SnSiAs2 in I-42d was studied in SCAN, where its volume per atom equals 24.2 Å³/atom. Within PET-OMAD-S (machine-learned potential), Hf3Ge2 in P4/mbm (-1.2% biaxial strain in the (001) plane) is found to have a volume per atom of 18.1 Å³/atom. Hf$_{2}$Zr$_{4}$MnSn$_{2}$ in Amm2, #38 was studied in HISS, where its volume per atom equals 21.2 Å³/atom. Within GGA-PBEsol, CoPt$_{2}$Ni$_{3}$Si$_{6}$ in P4mm, #99 is found to have a volume per atom of 12.4 Å³/atom. Within r2SCAN meta-GGA, CaCoIn in Pnma, #62 (at 1.5 GPa) is found to have a volume per atom of 20.2 Å³/atom. La2Ni4CuSi3 in P-4m2 was studied in SevenNet-l3i5 (machine-learned potential), where its volume per atom equals 16.1 Å³/atom. In$_{2}$PbCl$_{2}$Br$_{2}$ in C2/m, #12 was studied in rVV10, where its volume per atom equals 33.5 Å³/atom. Within CHGNet 0.3.0 (machine-learned potential), RhAl in P2$_{1}$3, #198 is found to have a volume per atom of 13.9 Å³/atom. Within GGA-PBEsol, Pb$_{6}$S$_{2}$SeTe$_{3}$ in Pmmm, #47 is found to have a volume per atom of 30.2 Å³/atom. Mg$_{3}$P$_{2}$O$_{8}$ in Cmce, #64 was studied in GGA-PBEsol, where its volume per atom equals 9.9 Å³/atom. Experiment gives Mg3P2O8 (P21/c) a volume of 12.18 Å³/atom (diffraction). RhIrNi$_{2}$Al$_{4}$ in Pmm2, #25 was studied in BLYP, where its volume per atom equals 13.6 Å³/atom. NpAu$_{2}$Ge$_{2}$ in I4/mmm, #139 was studied in DFT-LDA (remark: not the ground state), where its volume per atom equals 18.8 Å³/atom. Ag$_{3}$NbO$_{4}$ in I$\bar{4}$2m, #121 was studied in GGA-PBEsol, where its volume per atom equals 15.8 Å³/atom. BiP in R$\bar{3}$m, #166 (at 0.5 GPa) was studied in BEEF-vdW, where its volume per atom equals 28.1 Å³/atom. Ti$_{4}$TaAl$_{5}$ in P4/mmm, #123 was studied in EAM (force field) (remark: doubtful: it relaxed to a cell whose proportions differ from the given one's by over 8%), where its volume per atom equals 17.5 Å³/atom. Within r2SCAN meta-GGA, Ba$_{2}$Ca$_{2}$ZnCu in Amm2, #38 is found to have a volume per atom of 37.9 Å³/atom. CuPt-ordered In2AsSb in R3m (at 6 GPa) was studied in r2SCAN meta-GGA, where its volume per atom equals 28.9 Å³/atom. Within r2SCAN meta-GGA, SrIr$_{4}$P$_{3}$ in P4/mmm, #123 (remark: doubtful) is found to have a volume per atom of 17.0 Å³/atom. LuAgS2 in I41md (at 1.5 GPa) was studied in BLYP+D3 (remark: doubtful), where its volume per atom equals 20.5 Å³/atom. SiO$_{2}$ in P2$_{1}$/c, #14 was studied in GGA-PBEsol, where its volume per atom equals 16.4 Å³/atom. In the lab, SiO2 (P3221) shows a volume of 12.54 Å³/atom (diffraction). Ir3NiGa2 in P-3m1 was studied in PET-OMat-S (machine-learned potential), where its volume per atom equals 13.7 Å³/atom. Within r2SCAN+D3(BJ), C4H6O2 in Fdd2 (remark: doubtful) is found to have a volume per atom of 9.0 Å³/atom. Within r2SCAN meta-GGA, ZrTi$_{2}$N in Cmmm, #65 is found to have a volume per atom of 15.2 Å³/atom. TiMoAs$_{2}$ in Pmc2$_{1}$, #26 (+2% uniaxial strain along [001]) was studied in GGA-PBEsol, where its volume per atom equals 16.3 Å³/atom. Within DFT-LDA, Ca$_{4}$SnGeS$_{6}$ in C2/m, #12 is found to have a volume per atom of 21.8 Å³/atom. MgRhZn$_{2}$O$_{6}$ in R3, #146 (at 5 GPa) was studied in PET-OMat-S (machine-learned potential), where its volume per atom equals 10.4 Å³/atom. Within MACE-MPA-0 (machine-learned potential), GeZr$_{3}$O$_{8}$ in P$\bar{4}$m2, #115 is found to have a volume per atom of 11.5 Å³/atom. Experiment gives GeZr3O8 (I-42m) a volume of 10.91 Å³/atom (diffraction). InAl$_{4}$PSb$_{4}$ in I$\bar{4}$, #82 (at 1 GPa) was studied in r2SCAN meta-GGA, where its volume per atom equals 27.9 Å³/atom. Within GGA-PBEsol, Ag2HfSSe2 in C2/m is found to have a volume per atom of 22.1 Å³/atom. Within r2SCAN meta-GGA, HfTi$_{3}$Co$_{2}$Au$_{2}$ in Cm, #8 (at 15 GPa) is found to have a volume per atom of 14.5 Å³/atom. Hf2Al2C in R-3m was studied in GGA-PBEsol, where its volume per atom equals 17.4 Å³/atom. Within SevenNet-l3i5 (machine-learned potential), TiMnV4Mo2 in Pmmn (-0.8% biaxial strain in the (001) plane) is found to have a volume per atom of 13.9 Å³/atom.